First-principles data

Formula  Symmetry  System  Functional  Remark  Result  measured
BaSrTi<sub>2</sub>O<sub>6</sub>  Amm2  +2.4% isotropic strain within the (001) plane  DFT (r2SCAN)  -  mean atomic volume 12.9 Å³ per atom  -
TiNbGe4  F222  -  DFT-PBEsol  -  mean atomic volume 15.7 Å³ per atom  -
ordered Al<sub>0.5</sub>Ga<sub>1.5</sub>O<sub>3</sub>  R3  +1.5% isotropic strain within the (0001) plane  DFT-PBE  -  computed lowest direct bandgap 2.885 eV  Al0.5Ga1.5O3 (alloy, monoclinic beta, C2/m): band gap 5.15 eV (film, XPS energy loss onset)
PdTaNbS<sub>6</sub>  Cm  +1.5% [010] uniaxial strain  PBE+D3(BJ)  -  mean atomic volume 18.7 Å³ per atom  -
RuTi  Pm-3m  in the unit cell of RuAl  PET-MAD-S 1.6 (machine-learned potential)  without LO-TO splitting  ω<sub>max</sub>(Γ) 267 cm⁻¹  -
LiAu2  P-3m1  -  DFT (r2SCAN)  -  E<sub>form</sub> -0.34 eV atom⁻¹  -
RuCuAl  F-43m  (111) plane strained biaxially by +3%, remaining dimensions unchanged  PET-MAD-S 1.6 (machine-learned potential)  -  lowest optical phonon frequency at Γ (imaginary shown as negative) 174.2 cm⁻¹  -
Pb4SSeTe2  R3m  +1% biaxial strain in the (0001) plane  hybrid DFT (HSE06)  doubtful: the step to a band edge, which was taken from another method's bands, may not hold here  computed bandgap energy 0.80 eV  -
Zr<sub>2</sub>GeSiO<sub>8</sub>  I-4  -  DFT (r2SCAN)  -  E<sub>form</sub> -3.12 eV atom⁻¹  -
Cu<sub>3</sub>Fe<sub>2</sub>VO<sub>6</sub>  P-3m1  -  DFT (r2SCAN)  -  largest local magnetic moment (spin contribution) 4.120 μ_B  -
In<sub>2</sub>Au<sub>3</sub>Sn<sub>2</sub>  C2/m  -  PET-OMat-S (machine-learned potential)  doubtful: it relaxed to a cell whose proportions differ from the given one's by over 8%  compression modulus 51 GPa  -
MgHg<sub>5</sub>O<sub>6</sub>  Cm  -  MACE-MPA-0 (machine-learned potential)  -  mean atomic volume 17.4 Å³ per atom  -
InGa<sub>2</sub>PBi<sub>2</sub>  I-4m2  -  DFT-PBEsol  -  density of states N(E) averaged over approximately E<sub>F</sub> ± 0.2 eV 0.150 states/eV per atom  -
Er5Ni2Bi  I4/mcm  -  DFT-PBE  -  a 7.602 Å; unit-cell edge length c 13.47 Å  -
HoBi  Fm-3m  -  DFT (r2SCAN)  not the ground state  density of states N(E) averaged over approximately E<sub>F</sub> ± 0.2 eV 0.668 states/eV per atom; Fermi-surface average of v<sub>F</sub> 1.109 10⁵ m/s; spin polarisation in the vicinity of the Fermi level -75.08 %; largest local magnetic moment (spin contribution) 3.799 μ_B  ordered moment 10.3 μB (for Ho, give or take 0.6, at a low temperature, by neutron diffraction, on a single crystal)
Ta<sub>4</sub>WTi<sub>2</sub>C<sub>7</sub>  Cm  -2.4% isotropic strain within the (001) plane  PET-OMAD-S (machine-learned potential)  -  mean atomic volume 10.3 Å³ per atom  -
InGa<sub>3</sub>Al<sub>2</sub>N<sub>6</sub>  P3m1  -2.4% isotropic strain within the (0001) plane  PET-MAD-S 1.6 (machine-learned potential)  -  mean atomic volume 11.3 Å³ per atom  -
TaMo<sub>3</sub>S<sub>8</sub>  Imm2  -0.5% [001] uniaxial strain  vdW-DF  -  energy relative to the unstrained structure 0.269 meV per atom; axial stress under uniaxial loading (tensile positive) -0.840 GPa  -
Cs<sub>2</sub>PbHgBr<sub>6</sub>  P4/mmm  under 6 GPa  DFT-PBE  -  a 5.515 Å; unit-cell edge length c 10.89 Å; volumetric mass density 5.779 g cm⁻³; average nearest-neighbor distance 2.931 Å; shortest Pb nearest-neighbour distance 2.757 Å; maximum distance from Pb to its first-shell neighbors 2.802 Å  -
Al<sub>6</sub>PAs<sub>3</sub>Sb<sub>2</sub>  P3m1  -  MACE-MPA-0 (machine-learned potential)  without LO-TO splitting  ω<sub>max</sub>(Γ) 269 cm⁻¹  -
Cs<sub>4</sub>NaLiSb<sub>2</sub>Cl<sub>12</sub>  I4/mmm  -3% [001] uniaxial strain  HSE06@PBE  -  computed bandgap energy 1.77 eV  -
NiSi  Pmmn  +1.5% isotropic strain within the (001) plane  DFT-PBE  -  maximum distance from Ni to its first-shell neighbors 2.701 Å; strain perpendicular to the (001) plane -0.810 %  -
In2PI  R3m  -  PET-OMAD-S+D3(BJ) (machine-learned potential)  without LO-TO splitting  ω<sub>max</sub>(Γ) 330 cm⁻¹  -
Sr<sub>6</sub>SiN<sub>2</sub>S  P4/mmm  -  DFT-PBE  -  computed bandgap energy 0.26 eV  -
HfNb<sub>2</sub>TiC<sub>4</sub>  C2/m  -0.5% isotropic strain within the (100) plane  DFT-PBEsol  -  mean atomic volume 11.0 Å³ per atom  -
Pt<sub>6</sub>GeSi<sub>2</sub>  P-6  +1% [0001] uniaxial strain  DFT (r2SCAN)  -  computed bandgap energy 0.00 eV  -
Ni<sub>2</sub>Cu<sub>3</sub>  C2/m  -  DFT-PBE  -  a 7.956 Å; unit-cell edge length b 3.591 Å; unit-cell edge length c 5.634 Å; volumetric mass density 8.924 g cm⁻³; average nearest-neighbor distance 2.515 Å; conventional-cell β 134.6 deg  -
SeBr  Aea2  under 6 GPa  rev-vdW-DF2  -  conduction-band effective mass 0.40 m_e  -
VReS2Se2  P3m1  lattice parameters set to MoReS2Se2 values  PBE+D3(BJ)  -  density of states N(E) averaged over approximately E<sub>F</sub> ± 0.2 eV 0.816 states/eV per atom; spin polarisation in the vicinity of the Fermi level -13.60 %; largest local magnetic moment (spin contribution) 0.504 μ_B  -
TiW<sub>3</sub>CN<sub>3</sub>  P3m1  -  PET-OMat-S (machine-learned potential)  -  compression modulus 322 GPa  -
SnSi2O6  C2  -1.2% biaxial strain in the (010) plane  DFT-PBE  -  energy relative to the unstrained structure 1.432 meV per atom; average in-plane stress (tensile positive) -1.100 GPa  -
CdZnSe2  R3m  -  PBE+D3(BJ)  -  mean atomic volume 25.4 Å³ per atom  -